Computed values

In experiments on CeRhIn5 (P4/mmm), the ordered moment is 0.54 μB (for Ce, at 1.5 K, by neutron diffraction, on a single crystal). We ran optB88-vdW on CeRhIn5 in P4/mmm and found that its local spin moment on Ce is 0.85 μB.

In experiments on CeS (Fm-3m), the ordered moment is 0.57 μB (for Ce). We ran r2SCAN+D4 on rock salt cerium monosulfide and found that its local spin moment on Ce is 1.02 μB.

When Sn3Ce in No. 221 is calculated with optB86b-vdW, the local spin moment on Ce is 0.70 μB.

When CeAl2 (Fd-3m) is measured, the ordered moment is 0.89 μB (for Ce, maximum value in modulated-moment structure). When cerium dialuminide (CeAl2) in No. 227 is calculated with r2SCAN0, the local spin moment on Ce is 1.06 μB.